Simulation summary

Crystal  Symmetry  measured  Functional  Remark  Computed bandgap [eV]
MgCdSi2As4  I-4  -  an optimally tuned hybrid with spin-orbit coupling  -  1.9
In2TiO5  Pnma  -  HSE  -  3.7
diindium triselenide (In2Se3)  P-3m1  In2Se3 (α): band gap = 1.2 eV  HSE  -  0.6
Lu2TiO5  Ama2  -  HSE  -  4.9
Bi2Al4O9  Pbam  -  DD-r²SCANH with spin-orbit coupling  -  5.0
Al8BiAs7  F-43m  -  HSE  -  1.3
gallium(II) telluride (GaTe)  R3m  GaTe (C2/m): band gap = 1.79 eV (roughly, extrapolated from 10 K, by photoreflectance, on a single crystal)  HSE  -  1.0
Li2ZnMnF6  R3  -  HSE  -  5.2
Ag2CdSiSeS3  Pc  -  HSE  -  2.3
orthorhombic lanthanum borate  -  -  DD-RSH-CAM with spin-orbit coupling  -  8.4
calcium metagermanate perovskite  Pnma  -  HSE  -  3.9
Y2In  P63/mmc  -  r²SCAN+rVV10  -  0.0
ordered GaSb0.25As0.75  P-43m  GaSb0.25As0.75 (alloy, F-43m): band gap = 1.08 eV (film, 300 K, photoemission)  r²SCAN+rVV10  -  0.5
Ag2MgGeO4  Pc  -  HSE  -  2.1
SrCa2Si6  C2/m  -  r²SCAN  -  0.0
Ba3Gd2O5(O2)  C2/m  -  HSE  -  4.3
CdZnAlSbTe2  Cm  -  DD-r²SCANH with spin-orbit coupling  -  1.9
Ga2O3  Pbcn  Ga2O3 (β, monoclinic): band gap = 4.8 eV (approximate)  r²SCAN  -  3.2
Sn2P2S6  P21/c  -  r²SCAN+rVV10  -  1.8
Bi2GeS4  R-3m  -  r²SCAN+rVV10  -  0.9
lithium aluminum selenide (LiAlSe2)  Pna21  band gap = 3.6 eV (powder, optical band gap)  HSE  -  4.2
K2NaGaAs2  Ibam  -  r²SCANh  -  1.8
Na2MnSnS4  C2  NaSn0.5Mn0.5S2 (alloy, trigonal, R-3m): band gap = 0.7 eV  HSE  -  2.5
RbScF4  Cmcm  -  HSE  -  8.6
Zr5NbC6  C2/m  -  r²SCAN  -  0.0
chalcopyrite lithium indium telluride  -  band gap = 1.46 eV (chalcopyrite)  HSE  -  2.3
corundum-type V2O3  R-3c  V2O3 (phase not stated): band gap = 0.66 eV (70 K)  HSE  -  1.7
Ba3Hf2O7  I4/mmm  -  DD-r²SCANH with spin-orbit coupling  -  6.1
rubidium tetracyanoplatinate(II) (Rb2Pt(CN)4)  Imma  -  DD-r²SCANH with spin-orbit coupling  -  5.2
Tm2TeO6  P42/mnm  -  HSE  4f levels left out  4.7
CaGeTe2  P4/mmm  -  HSE  -  1.1
delafossite copper gallium oxide  R-3m  band gap = 2.55 eV (powder, optical absorption)  r²SCAN  -  1.3